Computed values

We ran DFT-PBEsol on Mo2S3Se in P3m1 (+1.5% biaxial strain in the (0001) plane) and found that its electron effective mass m* is 0.62 m₀.
We ran DFT-PBE on Ni3Si in Pm-3m (remark: doubtful) and found that its DOS within ~0.2 eV of EF is 0.458 states/eV per atom.
We ran DFT-PBEsol on a sheet of AlNbAs2I2 (remark: doubtful) and found that its electron affinity (EA) is 5.22 eV.
When a 2D sheet of MoReSe4 is calculated with MS2, the calculated band gap Eg is 0.00 eV.
When Li2Ag in P6/mmm, hexagonal is calculated with DFT-PBE, the DOS within ~0.2 eV of EF is 0.342 states/eV per atom, the ⟨vF⟩ is 7.943 10⁵ m/s, the Hill shear modulus is 13.26 GPa, the Young's modulus (Voigt–Reuss–Hill average) is 35.13 GPa, the elastic stiffness c11 is 49.29 GPa and the elastic stiffness c12 is 24.12 GPa.
We ran PBEsol+D3(BJ) on In8TeSSe6 in R3m, rhombohedral (remark: doubtful: it includes the strain energy of another functional's geometry) and found that its heat of formation is -0.44 eV/atom.
When CaZrCo4Si4 in C2/m (-2.25% uniaxial strain along [010], other dimensions held) is calculated with DFT-PBEsol (remark: doubtful: the average over energy may be far from the value at the Fermi level itself, and can even change the other way), the DOS within ~0.2 eV of EF is 0.533 states/eV per atom.
We ran DFT-r2SCAN on Ge2ZnO3 in C2/m, monoclinic and found that its calculated minimum direct energy gap is 2.542 eV.
We ran PBE+D3(BJ) on NbWMoS6 in Cm (-3% biaxial strain in the (010) plane) and found that its mean atomic volume is 16.6 A^3/atom.
When Pt5Al3 in Pbam, orthorhombic (+2.4% biaxial strain parallel to (001)) is calculated with MEAM (force field), the mean atomic volume is 14.6 A^3/atom.
We ran PBE+D3(BJ) on AgAlS2 in P3m1, trigonal and found that its mean atomic volume is 17.9 A^3/atom. In the lab, it shows a volume of 18.14 Å³/atom (diffraction).
We ran DFT-PBEsol on Ga3AlAs4 in Cm (Cm order with 46% unlike pairs) and found that its configurational energy (Pm ordering taken as zero) is 0.174 meV atom⁻¹.
We ran DFT-PBEsol on Mn2Co4GeSb in R-3m, rhombohedral and found that its net magnetic moment μ is 1.36 μB per atom.
We ran SevenNet-0 (machine-learned potential) on TaSbO5 in Pm (-0.8% biaxial strain in the (100) plane) (remark: doubtful) and found that its strain energy Es is 1.795 meV atom⁻¹ and its ⟨σ∥⟩ (tension positive) is -2.324 GPa.
When Cu3CoNi2P3 in Amm2, orthorhombic (-1.5% biaxial strain parallel to (010)) is calculated with PET-MAD-S 1.6 (machine-learned potential), the mean atomic volume is 11.3 A^3/atom.
When 2H-SiC (wurtzite starting geometry) is calculated with GW (G0W0@PBE), the calculated band gap Eg is 3.14 eV. As measured, it has a band gap of 3.3 eV (2H).
We ran DFT (LDA) on TaNbC2 in P-6 (-2.4% biaxial strain in the (0001) plane) and found that its DOS within ~0.4 eV of EF is 0.494 states/eV per atom.
When HgMg5Te6 in Cm, monoclinic is calculated with DFT-PBEsol, the electron effective mass m* is 0.15 m₀.
We ran DFT-PBEsol on TaVSe5 in I4mm, tetragonal (at a pressure of 1 GPa) and found that its mean atomic volume is 35.5 A^3/atom.
When CuGaS2 in P3m1, trigonal is calculated with DFT-PBEsol, the lattice parameter a is 3.750 Å, the c is 6.167 Å, the volumetric mass density is 4.364 g cm⁻³ and the largest S–ligand distance in the first coordination shell is 2.399 Å. Experimentally, CuGaS2 (gallite, I-42d) has a density of 4.35 g/cm³ (calculated from X-ray cell).
We ran r2SCAN+rVV10 on TiS2 in P-3m1, trigonal (+1.5% biaxial strain parallel to (0001)) (remark: doubtful) and found that its DOS within ~0.2 eV of EF is 0.083 states/eV per atom.
When SrEu3O4 in Pm-3m, cubic (same cell size and shape as BaEu3O4) is calculated with DFT-HSE06, the highest spin moment of any atom is 6.802 μB.
When wurtzite CuH (+1% biaxial strain parallel to (10-10)) is calculated with CHGNet 0.3.0 (machine-learned potential), the strain energy Es is 0.387 meV atom⁻¹ and the ⟨σ∥⟩ (tension positive) is 0.657 GPa.
When Y6ScAlN8 in C2/m, monoclinic (+0.5% biaxial strain parallel to (001)) is calculated with DFT-PBEsol, the mean atomic volume is 13.3 A^3/atom.